Simulation summary

crystal, symmetry, case, functional, remark, result, experiment
BaF2, P4/nmm, -, hybrid DFT (HSE06), -, calculated band gap 8.4 eV, "BaF2 (Fm-3m): band gap 10.6 eV (probably a direct gap, at 298 K, by two-photon absorption)"
Li7AlNb2O10, "P-1, no. 2", -, hybrid DFT (HSE06), -, calculated least direct gap 5.76 eV; calculated band gap with spin-orbit coupling 5.60 eV, -
CsRbGdLuO4, "P2/m, no. 10", -, r2SCAN+rVV10, -, magnetic moment 0.0 μB/atom, -
MgGaAlO4, "Imma, no. 74", -, DFT (r2SCAN), -, formation energy -2.8 eV/atom, -
ZrNiPd2, "R3m, no. 160", -, DFT (r2SCAN), -, volume 15 Å³/atom, -
Mn2Co2Ni2SnGe, Amm2, (001) surface, RPBE, -, adsorption energy of O by RPBE -0.21 eV; adsorption energy of C by RPBE 0.99 eV; adsorption energy of C less that of O by RPBE 1.20 eV, -
antifluorite K2O, -, -, DFT (r2SCAN), -, volume 21 Å³/atom, volume 22.22 Å³/atom (diffraction)
Hf5Si3N, "P6_3/mcm, no. 193", (0001) face, DFT (r2SCAN), -, surface energy 2.2 J/m2, -
Bi2NbO4Cl3, "P2_1/m, no. 11", -, r2SCAN+rVV10, -, density 6.08 g/cm³; energy above competing phases 45 meV/atom; cohesive energy 4.62 eV/atom, -
Na3ReO5, P3121, -, DFT (r2SCAN), -, formation energy -1.9 eV/atom, -
GdAg11GaAs3Se16, Cm, -, DFT (r2SCAN), the magnetic order is undecided, magnetic moment 0.2 μB/atom, -
ThAgAsO, "P4/nmm, no. 129", -, DFT (r2SCAN), -, volume 18 Å³/atom, -
AgMnS2, I-42d, -, DFT (r2SCAN), -, volume 22 Å³/atom, -
Sc3ZrNbSnB8Bi, "P3m1, no. 156", -, DFT (r2SCAN), -, density 6.27 g/cm³; cohesive energy 6.07 eV/atom; states at Fermi level 0.239 per eV per atom, -
ZnAlPS, "R3m, no. 160", -, r2SCANh, -, calculated least direct gap 3.19 eV; density 3.22 g/cm³; energy above competing phases -7 meV/atom, -
clinopyroxene CaCoSi2O6, -, -, r2SCAN+U, -, volume 11 Å³/atom, volume 11.09 Å³/atom (diffraction)
Sc5SiSb4, "Cmcm, no. 63", (010) face, the study of adsorption in HSE06+D4 (starting from r2SCAN's structures), on one of two sides that nearly tie, adsorption energy of O by HSE06+D4 -0.39 eV, -
Rb4Sc14Se14S7, "C2/m, no. 12", -, DFT (r2SCAN), -, shear modulus 26 GPa; Young's modulus 64 GPa, -
SrIn2S4, Fddd, -, a fit to the RPA's screening (on r2SCAN's bands), -, inverse range of the screening 1.23 Å⁻¹, -
Sc7Pd40Sn8Si, "I4/mmm, no. 139", -, DFT (r2SCAN), -, magnetic moment 0.0 μB/atom, -
ordered Mg2.875Hg0.125N2, "P1, no. 1", -, r2SCANh, -, calculated band gap 2.4 eV, -
Mg2PCl, "I-42d, no. 122", -, hybrid DFT (HSE06), -, calculated band gap 2.6 eV, -
MnTi3O8, P2/m, -, r2SCAN+U, -, volume 12 Å³/atom, -
BeGaAsTe, "R3m, no. 160", (01-18) face, r2SCAN+rVV10, -, surface energy 0.7 J/m2, -
Fe3NiAl4, P4/mmm, -, DFT (r2SCAN), -, magnetic moment 0.3 μB/atom, -
In12Ga11Si2P23, "Pm, no. 6", -, DFT (r2SCAN), -, magnetic moment 0.0 μB/atom, -
KAl3Si2F18, "P-3m1, no. 164", -, DFT (r2SCAN), -, bulk modulus 26 GPa, -
ZrNi3P3, "I4/mmm, no. 139", -, DFT (r2SCAN), -, magnetic moment 0.0 μB/atom, -
KBa7Sr7Gd(O2)16, "P1, no. 1", -, DFT (r2SCAN), -, bulk modulus 75 GPa, -
Bi2NiO4, P4/ncc, -, hybrid DFT (HSE06), -, magnetic moment 0.0 μB/atom, -
Cu3Pt3Ru4Ir2O24, "P2, no. 3", -, DFT (r2SCAN), -, formation energy -0.8 eV/atom, -
Be2PN3, Cmc21, -, TASK, -, calculated excess of the least direct gap over the band gap in TASK 0.20 eV, -